Computed values

According to GLLB-SC, NaBiF6 (Fm-3m) (on the lattice of NaSbF6) has a computed bandgap of 6.22 eV.
At the GGA-PBE level, Ga5AsSb4 (Imm2, orthorhombic) (+0.75% uniaxial strain along [100]) shows an average volume per atom of 28.8 Å³ per atom.
According to MACE-MPA-0 (machine-learned potential), AlWCo4 (F-43m, cubic) has a formation energy per atom of -0.07 eV/atom.
According to DFT-LDA, SnCdO2 (Cmc21, orthorhombic) (remark: doubtful: it relaxed to a cell whose proportions differ from the given one's by over 8%) has an average volume per atom of 14.3 Å³ per atom.
At the GGA-PBE level, Hf3NbO8 (P-4m2) (+1% biaxial strain in the (001) plane) shows an average volume per atom of 11.4 Å³ per atom.
At the DFT-LDA level, HfSnSe4 (P4/mmm, tetragonal) shows a computed bandgap of 0.00 eV.
According to GGA-PBE, InGaAlP3 (Cm) has a reciprocal of the direction-averaged inverse hole effective mass of 0.238 m0.
At the PET-MAD-S 1.6 (machine-learned potential) level, Cu6Sn5 (C2/c) (+1% biaxial strain in the (001) plane) shows an average volume per atom of 17.9 Å³ per atom. When unstrained Cu6Sn5 (C2/c) is measured, the volume is 17.78 Å³/atom (diffraction).
According to r²SCAN, In2GaAl3P6 (P-4m2, tetragonal) (-2% biaxial strain in the (110) plane) has an average volume per atom of 21.6 Å³ per atom.
According to MACE-MPA-0 (machine-learned potential), cadmium pyroantimonate (Cd2Sb2O7) (Fd-3m, cubic) has an average volume per atom of 12.9 Å³ per atom.
According to DFT-LDA, CoZrH3 (Cmcm, orthorhombic) (spins ferromagnetic) (remark: doubtful) has a magnetization M of 0.00 μB/atom.
According to rev-vdW-DF2, CdGe2SiTe5 (P3m1, trigonal) (-2.4% biaxial strain in the (0001) plane, other dimensions held) has an average DOS within approximately ±0.2 eV of the Fermi level of 0.555 states/eV per atom and an avg. in-plane stress (+ = tension) of -2.830 GPa.